Calculated properties

Calculations on the TiCoNiAl(110) surface [P4mm] (6.2 Å thick film) with DFT (PBE) yield an electron work function of 4.07 eV.
Calculations on Sc3In3Ga2BAl3N12 [P3] with DFT-LDA yield an enthalpy of formation of -1.08 eV per atom.
Calculations on substitutional molybdenum on the tungsten site (MoW) (site 3 of 3) in NbW3Se8 [Pmm2] (site fraction 1/6) with GFN1-xTB (tight binding) yield a density of electronic states g(E) within roughly 0.4 eV on either side of the Fermi level of 0.306 states/eV per atom.
With DFT (PBE), we obtain for substitutional tin on the indium site (SnIn) in Ga2InN3 [P-3m1] (site fraction 1/4) a lattice parameter a of 3.147 angstrom, a lattice constant c of 7.703 angstrom, an avg. dopant–NN distance (6 neighbors) of 2.265 angstrom and a per-atom volume change ΔV/V0 of 1.535 %.
With DFT (PBEsol), we obtain for NbRuAl2 [I-4m2] a lattice parameter a of 3.943 angstrom and a lattice constant c of 7.692 angstrom.
Experiment gives SiO2 (amorphous, fused silica) a band gap of 9.0 eV (298 K). With HSE06@PBE, we obtain for orthorhombic tridymite (SiO2) [C222_1] a computed band gap Eg of 7.27 eV.
Calculations on CoRhAgCu [P1] with r2SCAN meta-GGA (remark: doubtful: it includes the strain energy of another functional's geometry) yield an alloy formation enthalpy from the Cm parent compounds Co2AgCu and Rh2AgCu of -49.21 meV atom⁻¹.
Calculations on the (10-10) surface of LiC6 [P6/mmm] (3.7 Å film) with MACE-MPA-0 (machine-learned potential) yield a surface formation energy of 3.50 J/m².
Calculations on the (11-20) surface of LaY [P3m1] (3.7 Å film) with SevenNet-0 (machine-learned potential) yield a surface formation energy of 0.62 J/m².
Calculations on ordered CdS0.6Se0.2Te0.2 [R3m] with DFT (PBEsol) yield a lattice parameter a of 4.242 angstrom, a lattice constant c of 52.18 angstrom, a density of 5.299 g/cm³, an average nearest-neighbor distance of 2.566 angstrom and a minimum atomic pair distance r_min of 2.503 angstrom.
As measured, La3Sn (Pm-3m) has a volume of 33.65 Å³/atom (diffraction). Calculations on La3Sn [Pm-3m] with PET-OMat-S (machine-learned potential) yield a V/N of 32.0 Å³/atom.
With DFT (PBE), we obtain for the Nb2CN(11-20) surface [R-3m] (6.3 Å thick film) a density of electronic states g(E) within roughly 0.2 eV on either side of the Fermi level of 0.606 states/eV per atom.
With r2SCAN meta-GGA, we obtain for the Al2GaB3N3P3(10-10) surface [P31m] (14.3 Å thick film) an electron affinity χ of 3.39 eV.
With DFT-LDA, we obtain for a neutral vacancy on the oxygen sublattice (VO) in tetragonal MoO2 (24-atom supercell, O-rich conditions) (remark: doubtful: it includes the strain energy of another functional's geometry) a ΔEf of 4.62 eV.
Measurements on AlAs (F-43m) find a shear modulus of 44 GPa, a Young's modulus of 116 GPa, a C11 of 119.3 GPa (zinc blende, 300 K), a C12 of 57 GPa (zincblende, 298 K), a C44 of 57 GPa (zincblende, 298 K) and a Poisson's ratio of 0.27. With DFT (PBE), we obtain for zinc-blende AlAs [F-43m] a modulus of rigidity (Hill average) of 39.86 GPa, a modulus of elasticity (Hill average) of 99.90 GPa, a single-crystal elastic constant C11 of 104.0 GPa, a single-crystal elastic constant C12 of 49.11 GPa, a single-crystal elastic constant C44 of 51.21 GPa and a polycrystalline Poisson's ratio ν (Hill average) of 0.253.
With DFT (PBEsol), we obtain for the ordered In0.5Ga0.5Sb(11-20) surface [P3m1] (6.7 Å thick film) a surface formation energy of 0.43 J/m².
Calculations on GeSi2 [P3m1] with HSE06 hybrid DFT yield a computed direct gap Eg,dir of 1.915 eV.
Calculations on the (100) surface of Ni2GeSi [P21] (9.2 Å film) with DFT (PBEsol) yield an average nearest-neighbor distance of 2.331 angstrom, a film thickness (nucleus to nucleus) of 8.063 angstrom and a minimum atomic pair distance r_min of 2.245 angstrom.
Calculations on the (110) surface of MnCoPtNi [Pmm2] (6.4 Å film) with DFT (PBE) yield a density of electronic states g(E) within roughly 0.2 eV on either side of the Fermi level of 1.044 states/eV per atom, a spin polarization ratio near the Fermi energy of -53.70 % and a largest local magnetic moment (spin contribution) of 3.792 μB.
Calculations on ordered Ba0.5Sr0.5Zr0.5Ti0.5O3 [Pmm2] with DFT (PBEsol) yield a V/N of 13.3 Å³/atom.
With PBE+D3(BJ), we obtain for the (100) surface of Ga2AlAs2Sb [I-4m2] (6.3 Å film) (remark: doubtful: it includes the strain energy of another functional's geometry) a surface formation energy of 0.81 J/m².
Calculations on the VSb2(101) surface [I4/mcm] (10.5 Å thick film) with DFT (PBEsol) yield a surface formation energy of 0.88 J/m².
Calculations on Sn3Si2GeO12 [P2] with SevenNet-0 (machine-learned potential) yield an enthalpy of formation of -1.88 eV per atom.
With DFT (PBE), we obtain for the ordered In0.5Al0.5P0.5As0.5(11-20) surface [R3m] (6.1 Å thick film) a computed band gap Eg of 0.54 eV.
Calculations on substitutional cadmium on the aluminum site (CdAl) in LaNi4Al [P-6m2] (site fraction 1/6) with r2SCAN meta-GGA yield a density of electronic states g(E) within roughly 0.4 eV on either side of the Fermi level of 0.659 states/eV per atom.
In the lab, bulk Lu2O3 (cubic, Ia-3) shows a band gap of 5.8 eV. With PBE+D3, we obtain for the A-type Lu2O3(0001) surface (17.3 Å thick film) a computed direct gap Eg,dir of 3.986 eV.
With r2SCAN+SOC, we obtain for the In2Te2S(010) surface [Cm] (4.3 Å thick film) (remark: doubtful: it includes the strain energy of another functional's geometry) a surface formation energy of 0.26 J/m².
Calculations on ordered Sc0.5Al0.5N [Pna2_1] with HSE06 hybrid DFT yield a computed direct gap Eg,dir of 4.354 eV.
Calculations on ordered Zn0.25Cd0.75Te0.75Se0.25 [R3m] with DFT-LDA yield a density of 6.015 g/cm³, an average nearest-neighbor distance of 2.580 angstrom, a lattice parameter a of 8.786 angstrom, a lattice constant c of 10.71 angstrom, an average bond length from Te to its 4 closest atoms of 2.722 angstrom and an average bond length from Se to its 4 closest atoms of 2.590 angstrom.
With PET-MAD-S 1.6 (machine-learned potential), we obtain for HfZrTiN3 [P3m1] an enthalpy of formation of -1.94 eV per atom.
When W0.5Mo0.5SSe (alloy, P63/mmc) is measured, the optical gap is 1.74 eV (nanostructure, UV-Vis absorbance). With PBE+D3(BJ), we obtain for substitutional niobium on the tungsten site (NbW) in ordered W0.5Mo0.5SSe [P3m1] (site fraction 1/4) a computed max. energy gap near EF of 0.434 eV and a computed energy of the lowest unoccupied state relative to the highest occupied state of 0.000 eV.
With DFT-LDA, we obtain for the InGa2Sb3(100) surface [I-4m2] (8.7 Å thick film) an IP of 4.66 eV.